Task: estimate the r2SCAN+rVV10 result for sulvanite-type Cu3VTe4 (P-43m).
Answer: volume 25.0 Å^3/atom

Task: estimate the DFT (PBEsol) result for BaZn$_2$Ga$_2$ (I4/mmm, tetragonal).
Answer: volume 21.2 Å^3/atom

Task: estimate the r2SCAN meta-GGA result for Hf$_4$TiSn$_3$O$_{16}$ (P2, monoclinic).
Answer: calculated band-gap energy 3.70 eV

Q: What does r2SCAN meta-GGA give for MoReSi$_2$(10-11) surface (P-6m2, hexagonal)?
A: The specific surface energy is 2.66 J m-2.

Q: What does r2SCAN+U give for Ge2WO6 (P42/mnm)?
A: The calculated direct band gap is 1.51 eV.

Task: estimate the r2SCAN meta-GGA result for Tl$_2$InSbSe$_4$(01-15) surface (R-3m, rhombohedral).
Answer: specific surface energy 0.24 J m-2

In the lab, CrO2 (P42/mnm) shows a volume of 9.50 Å³/atom (diffraction).
Task: estimate the r2SCAN+U result for chromium dioxide (P-31m, trigonal).
Answer: volume 9.3 Å^3/atom

Experimentally, SrMoO4 (I41/a) has a bulk modulus of 73 GPa.
Task: estimate the r2SCAN+U result for scheelite-type SrMoO4 (I41/a).
Answer: K$_0$ 73 GPa

Q: What does Boltzmann equation in r2SCAN give for monoclinic GaRbSi7P2 (P2_1/m) (temperature: 300)?
A: The mean relative phonon linewidth at room temperature (r2SCAN) is 0.6 % and the fraction of the phonon thermal conductivity carried by interband tunneling at room temperature (r2SCAN BTE) is 2.18 %.

Q: What does Boltzmann equation in PET-MAD, on a structure that the potential relaxed and DFT didn't give for Mg$_2$SbN$_3$ (C2/m, monoclinic) (temperature: 300)?
A: The average lattice thermal conductivity at room temperature from the Boltzmann transport equation with a machine-learned potential is 13.72 W/mK, the MLIP-BTE lattice thermal conductivity κ$_L$ in the best-conducting direction at room temperature is 14.72 W/mK, the κ$_L$ along the lowest-κ direction at room temperature (MLIP, BTE) is 12.79 W/mK, the κ$_{ph}$ anisotropy ratio (max/min, 300 K, MLFF + BTE) is 1.15, the mean phonon thermal conductivity κ$_{ph}$ at room temperature for isotopically pure material (Boltzmann transport, machine-learned force field) is 13.93 W/mK and the MLIP-predicted mean relative line width of the phonon modes at room temperature from the Peierls-Boltzmann equation is 1.40 %.

Task: estimate the r2SCAN meta-GGA result for MnCN2 (P63/mmc) (temperature: 300).
Answer: Γ$_{4ph}$/Γ$_{total}$ of heat-carrying phonons at room temperature (r2SCAN, BTE) 19.0 % and mean free path above which phonons carry half of the heat at room temperature (Boltzmann transport, r²SCAN) 13.4 nm

Q: What does r2SCAN meta-GGA give for Y2AlSi (Amm2) (spin-orbit: if heavy)?
A: The 300 K resistivity of 8-nm-wide square nanowires from r2SCAN, corrected for spin-orbit interaction where applicable is 24.0 μΩ·cm.

Q: What does r2SCAN meta-GGA give for Sc$_3$RuC$_4$ (Immm, orthorhombic)?
A: The heat of formation is -0.58 eV/atom.

Task: estimate the DFT (PBEsol) result for In$_8$PbSn$_2$ (I4/mmm, tetragonal).
Answer: magnetic moment per atom 0.00 Bohr magnetons per atom

Q: What does r2SCAN+rVV10 give for CdIn$_4$P$_4$Se (R3m, rhombohedral)?
A: The shear modulus μ is 29 GPa and the modulus of elasticity is 76 GPa.

Q: What does HSE06 hybrid DFT give for HgSe$_2$ (P3$_1$21, trigonal)?
A: The calculated direct band gap is 1.71 eV.